non-SCC DFTB (tight binding) gives cubic BN (at a pressure of 6 GPa) a volume of 6.2 Å³/atom. Measurements on BN (F-43m) at ambient pressure find a volume of 5.91 Å³/atom (diffraction).
PET-OMAD-S (machine-learned potential) gives Al2GaPSb2 [Cm] a volume of 25.6 Å³/atom.
r2SCAN predicts that δ′-NbN [P63/mmc] has a volume of 10.7 Å³/atom. Experimentally, NbN (P63/mmc) has a volume of 10.55 Å³/atom (diffraction).
LDA gives half-Heusler FeSbTa a volume of 16.5 Å³/atom.
r2SCAN predicts that CHfNNb [P3m1] has a volume of 11.5 Å³/atom.
PET-OMAD-S (machine-learned potential) gives CrB-type BTa a volume of 11.1 Å³/atom. Measurements on BTa (Cmcm) find a volume of 11.21 Å³/atom (diffraction).
PBE gives NbVC [P3m1] a volume of 12.6 Å³/atom.
LDA predicts that Al [Fm-3m] has a volume of 15.8 Å³/atom. Experimentally, it has a volume of 16.60 Å³/atom (diffraction).
r2SCAN predicts that B20 AlPd has a volume of 14.4 Å³/atom.
LDA gives 2H-S2Sn [P-3m1] (-0.75% isotropic strain within the (0001) plane) a volume of 21.7 Å³/atom.
r2SCAN predicts that HgO2Sr [R-3m] has a volume of 20.4 Å³/atom. Measurements on HgO2Sr (P3221) find a volume of 20.14 Å³/atom (diffraction).
PBE gives C15 ZrZn2 [Fd-3m] a volume of 16.6 Å³/atom. Experimentally, ZrZn2 (Fd-3m) has a volume of 16.86 Å³/atom (diffraction).
PBE predicts that zinc-blende CdTe [F-43m] (at 1.5 GPa) has a volume of 34.8 Å³/atom. In the lab, CdTe (F-43m) at ambient pressure shows a volume of 34.01 Å³/atom (diffraction).
PBEsol predicts that CuInNi [I4mm] has a volume of 13.8 Å³/atom.
PBEsol predicts that AlCu2Pt [I-4m2] has a volume of 12.9 Å³/atom.
PBEsol gives BeS2Zn [P-4m2] (ε_[001] = -1.2%, uniaxial) a volume of 16.5 Å³/atom.
PET-MAD-S 1.6 (machine-learned potential) predicts that B1 CaSe (-1% isotropic strain within the (001) plane) has a volume of 25.8 Å³/atom.
PBEsol predicts that MgAl2O4 spinel [Fd-3m] (-4.5% biaxial strain in the (001) plane) has a volume of 9.1 Å³/atom. When unstrained MgAl2O4 (Fd-3m) is measured, the volume is 9.42 Å³/atom (diffraction).
EAM (force field) gives Mo2Zr Laves phase a volume of 18.1 Å³/atom. When it is measured, the volume is 17.92 Å³/atom (diffraction).
r2SCAN gives cubic SiV3 a volume of 12.8 Å³/atom. When SiV3 (Pm-3n) is measured, the volume is 13.30 Å³/atom (diffraction).
MS2 gives zincblende HgTe a volume of 34.3 Å³/atom. In experiments on it, the volume is 33.50 Å³/atom (diffraction).
PBEsol gives NaTl-type InNa a volume of 24.4 Å³/atom. Experimentally, it has a volume of 24.63 Å³/atom (diffraction).
PET-OMat-S (machine-learned potential) gives zincblende OZn (+1.5% isotropic strain within the (001) plane) a volume of 12.5 Å³/atom. When unstrained OZn (P63mc) is measured, the volume is 11.90 Å³/atom (298 K, diffraction).
PBE gives face-centered cubic La a volume of 37.3 Å³/atom. In the lab, it shows a volume of 37.30 Å³/atom (diffraction).
PBEsol predicts that rock-salt BaS [Fm-3m] (-1.6% biaxial strain in the (110) plane) has a volume of 31.2 Å³/atom. Measurements on unstrained BaS (Fm-3m) find a volume of 32.58 Å³/atom (diffraction).
PBEsol gives A15 GaNb3 a volume of 16.8 Å³/atom. As measured, it has a volume of 17.21 Å³/atom (diffraction).
PBEsol predicts that delafossite AlCuO2 [R-3m] (ε_[11-20] = +0.75%, uniaxial) has a volume of 10.0 Å³/atom. As measured, unstrained AlCuO2 (R-3m) has a volume of 10.04 Å³/atom (diffraction).
optB88-vdW gives B2 MgSc [Pm-3m] a volume of 23.2 Å³/atom.
r2SCAN predicts that MoSiC2 [P63mc] has a volume of 11.6 Å³/atom.
SCAN predicts that zinc-blende InP [F-43m] has a volume of 25.5 Å³/atom. As measured, InP (F-43m) has a volume of 25.27 Å³/atom (diffraction).
r2SCAN predicts that In2N4ScY [I-4m2] has a volume of 12.9 Å³/atom.
PBEsol predicts that beta-tin Si has a volume of 15.0 Å³/atom. Experimentally, Si (Fd-3m) has a volume of 20.02 Å³/atom (298 K, diffraction).